Q: What does r2SCAN give for PbFCl-type ZrOS (+2% equibiaxial strain in (001))?
A: The static permittivity is 24.

Q: What does PBE+D3(BJ) give for ordered InSe0.5S0.5 [P-3m1] (remark: doubtful)?
A: The static permittivity is 11.

Task: estimate the PBE result for rutile GeO2 (+1% equibiaxial strain in (001)) (remark: doubtful).
Answer: static permittivity 16
Measurements on unstrained GeO2 (P42/mnm) find a static permittivity of 14.5 (single crystal, in the basal plane, infrared reflectance).

Q: What does PBEsol give for LiH [Fm-3m]?
A: The static permittivity is 14.
Experiment gives it a static permittivity of 13.2 (298 K, lithium-6 isotope).

Q: What does PBEsol give for zinc-blende CdS [F-43m] (remark: doubtful)?
A: The static permittivity is 10.
Measurements on CdS (wurtzite, P63mc) find a static permittivity of 9.12 (one of two values listed).

Q: What does PBEsol give for MgTe [P63mc] (+3% uniaxial strain along [11-20])?
A: The static permittivity is 8.
As measured, unstrained MgTe (β, wurtzite, P63mc) has a static permittivity of 6.1.

Q: What does PBE give for MgZnO2 [P4/mmm] (-2.4% uniaxial strain along [110])?
A: The static permittivity is 18.

Task: estimate the PBE result for ordered Sn0.5Ge0.5O2 [I-4].
Answer: static permittivity 6

Task: estimate the PBEsol result for wurtzite AlN [P63mc] (+1% uniaxial strain along [0001]).
Answer: static permittivity 9
In the lab, unstrained AlN (P63mc) shows a static permittivity of 8.9 (at 1 GHz).

Task: estimate the PBE+D3(BJ) result for CdSnS2 [R3m] (-0.75% uniaxial strain along [1-100]) (remark: doubtful).
Answer: static permittivity 13

Q: What does PBE give for rock-salt CaS [Fm-3m] (ε_biax = +2.4% in the (111) plane, all other strains zero)?
A: The static permittivity is 14.
In the lab, unstrained CaS (Fm-3m) shows a static permittivity of 9.3.

Task: estimate the r2SCAN+D3(BJ) result for KLiSe [P4/nmm] (+0.8% axial strain in the [100] direction).
Answer: static permittivity 7

Task: estimate the PBE result for rock-salt LiBr.
Answer: static permittivity 18
Measurements on it find a static permittivity of 13.25.

Q: What does PBE give for CdAl2HfO6 [P-3m1] (ε_biax = +3% in the (0001) plane, all other strains zero)?
A: The static permittivity is 19.

Task: estimate the PBEsol result for AlI3O9 [P63].
Answer: static permittivity 10

Q: What does PBE give for InAl3N4 [P3m1]?
A: The static permittivity is 10.

Q: What does PBE give for LiBC [P63/mmc]?
A: The static permittivity is 17.
In experiments on it, the static permittivity is 15 (Lorentz-oscillator fit of infrared reflectivity).

Q: What does PBEsol give for rutile-type SiO2 (-1.2% axial strain in the [110] direction)?
A: The static permittivity is 10.
Experiment gives unstrained SiO2 (phase not stated) a static permittivity of 3.9.

Task: estimate the PBEsol result for ZrS2 [Pca21] (-0.75% axial strain in the [100] direction) (remark: doubtful).
Answer: static permittivity 25
Experiment gives unstrained ZrS2 (P-3m1) a static permittivity of 34.5 (in the basal plane, infrared reflectivity).

Q: What does PBEsol+D3(BJ) give for ordered Ba0.5Sr0.5O [R-3m] (-1.5% equibiaxial strain in (0001))?
A: The static permittivity is 30.

Q: What does PBEsol give for BiSbO4 [Cmmm] (ε_biax = +1.6% in the (001) plane, all other strains zero)?
A: The static permittivity is 25.
Measurements on unstrained BiSbO4 (C2/c) find a static permittivity of 20.1 (powder, dielectric measurement at 1 MHz).

Task: estimate the PBEsol result for ordered AlP0.5As0.5 [P-4m2] (in the Ga2PAs lattice).
Answer: static permittivity 11

Q: What does r2SCAN give for ordered Ge0.5Si2.5N4 [I-4]?
A: The static permittivity is 9.

Task: estimate the PBEsol result for BN [F-43m] (+3% biaxial strain in the (111) plane, other dimensions held).
Answer: static permittivity 7
Experiment gives unstrained BN (cubic, F-43m) a static permittivity of 7.1 (300 K, IR reflectivity).

Q: What does PBE give for InHF2 [P4/mmm] (ε_biax = +3% in the (001) plane, all other strains zero)?
A: The static permittivity is 11.

Task: estimate the PBE result for NaInO2 [R-3m] (+0.8% equibiaxial strain in (0001)).
Answer: static permittivity 12

Q: What does PBEsol give for GeSO3 [P21/m]?
A: The static permittivity is 10.

Q: What does PBEsol give for CsLiO [Cmcm]?
A: The static permittivity is 10.

Q: What does PBE give for LiPSe2 [Cc] (remark: doubtful)?
A: The static permittivity is 14.

Task: estimate the PBEsol result for wurtzite BeS [P63mc] (at 10 GPa).
Answer: static permittivity 7

Q: What does PBEsol give for β-Ge3N4 (starting from the P63/m structure)?
A: The static permittivity is 10.
When Ge3N4 (amorphous) is measured, the static permittivity is 8 (film, vapor deposited, average over growth temperatures).

Q: What does r2SCAN give for GeSiO4 [Cmmm]?
A: The static permittivity is 12.